Simulation summary

Sb2S2Te (space group R-3m), -0.75% biaxial strain parallel to (0001) by r2SCAN+D3(BJ) -> V/N 26.6 Å3/atom
MgCdS2 (space group I-42d) by r²SCAN -> V/N 24.0 Å3/atom
In6PAs4Sb (space group P3m1) by HISS -> V/N 28.4 Å3/atom
monoclinic HfO2 (space group P21/c) by LDA -> V/N 11.0 Å3/atom [lab value: volume 11.53 Å³/atom (diffraction)]
SrCaZr2O6 (space group Imm2) by HSE03+SOC -> V/N 13.4 Å3/atom
CO2 (space group Pnma), at 1 GPa by HSE06+D3 -> V/N 13.8 Å3/atom [lab value: CO2 (Pa-3) at ambient pressure: volume 14.82 Å³/atom (150 K, diffraction)]
HP3-SiS2, under uniaxial strain of +2.25% in the [110] direction by AM05 -> V/N 22.5 Å3/atom [lab value: unstrained SiS2 (I-42d): volume 21.34 Å³/atom (diffraction)]
ZrTiTe4 (space group P2/m) by rVV10 -> V/N 29.7 Å3/atom